First-principles data

Cl6Mg2Pb (space group P-31m, #162) by HSE -> volume 25.4 Å³ per atom
ZrTa2Fe3 (space group P4/mmm), +2.4% biaxial strain in the (001) plane by PET-OMat-S (machine-learned potential) -> volume 15.2 Å³ per atom
ZnWN2 (space group P63mc), at 10 GPa by MACE-MPA-0 (machine-learned potential) -> volume 10.3 Å³ per atom
GeBi2S4 (space group I-4m2) by DFT-LDA -> volume 23.3 Å³ per atom
Al2GaIn2N5 (space group I-4m2, #119) by PET-OMat-S+D3(BJ) (machine-learned potential) -> volume 12.6 Å³ per atom
F6In2MoNa (space group I4/mmm, #139) by MACE-MPA-0 (machine-learned potential) -> volume 18.1 Å³ per atom
Mg3O4Zn (space group Pmmm, #47), ε_biax = +1% in the (100) plane by DFT-LDA -> volume 9.3 Å³ per atom
Cd5S2Se3 (space group I4/mmm), -3.6% uniaxial strain along [001] by GGA-PBEsol -> volume 21.0 Å³ per atom
brannerite-type O6V2Zn by r²SCAN -> volume 11.0 Å³ per atom; vs experiment: O6V2Zn (C2): volume 11.07 Å³/atom (diffraction)
CaHfSe3 (space group Amm2, #38) by r²SCAN -> volume 28.5 Å³ per atom
O6ScY3 (space group R3, #146), +0.8% uniaxial deformation along [0001] by r²SCAN -> volume 13.8 Å³ per atom
velikite (Cu2HgS4Sn) by GGA-PBEsol -> volume 21.0 Å³ per atom
BeCdO2 (space group I-42d, #122) by PBEsol+U -> volume 10.4 Å³ per atom
Hg4N12OP6 (space group I-43m, #217) by PET-OMat-S (machine-learned potential) -> volume 13.3 Å³ per atom
CuNb6P2 (space group P-62m, #189) by PET-MAD-S 1.6 (machine-learned potential) -> volume 16.0 Å³ per atom
Cd3MnTe4 (space group R3m, #160) by HSE -> volume 34.7 Å³ per atom